formula	symmetry	case	experiment	theory	remark	result
europium(II) oxide	Fm-3m	under uniaxial strain of -1% in the [111] direction	unstrained EuO (Fm-3m): saturation moment per atom 3.45 μB	LAK	-	net magnetic moment 3.50 μB/atom
manganese metal	Fmmm	20 GPa	Mn (γ) at ambient pressure: ordered moment 2.3 μB (for Mn, antiferromagnetic state)	DFT (PBEsol)	-	density of states within about 0.4 eV of the Fermi level 1.775 states/eV per atom; largest spin moment on one atom 0.908 μB
niobium mononitride	P6_3mc	-	NbN (hexagonal epsilon-NbN, P63/mmc): shear modulus 200.5 GPa (ceramic, 300 K, ultrasonic interferometry), Poisson's ratio 0.272 (ceramic, 300 K, ultrasonic interferometry); NbN (ε, hexagonal, P63/mmc): Young's modulus 480 GPa	r2SCAN meta-GGA	-	density of states within about 0.2 eV of the Fermi level 0.256 states/eV per atom; mean Fermi velocity 3.177 10⁵ m/s; shear modulus (Hill average) 52.67 GPa; Young's modulus (Hill average) 147.2 GPa; energy relative to the P63/mmc structure 412.5 meV/atom; Poisson's ratio (Hill average) 0.397
C2 K2 Pt1	P-3m1	-	-	TPSS	-	mean electron effective mass 0.27 m_e
Ag1 Co2 Ir1	P4/mmm	-	-	DFT (PBEsol)	-	volume 13.0 Å³/atom
B2 cobalt monosilicide	-	-	CoSi (P213): formation enthalpy -94.59 kJ/mol (298 K, Knudsen effusion mass spectrometry)	DFT (PBEsol)	-	formation energy -0.53 eV/atom
ditungsten nitride	I4_1/amd	with the lattice vectors of Ti2N	-	DFT (PBEsol)	-	calculated band gap 0.00 eV
B1 niobium(IV) carbide	-	+2.4% biaxial strain parallel to (001), zero out-of-plane strain	unstrained NbC (Fm-3m): zone-centre TO phonon 17 THz, or 567 cm⁻¹ (zone-centre optical mode, TO and LO not distinguished)	PET-MAD-S 1.6 (machine-learned potential)	without LO-TO splitting	highest zone-center phonon frequency 457 cm-1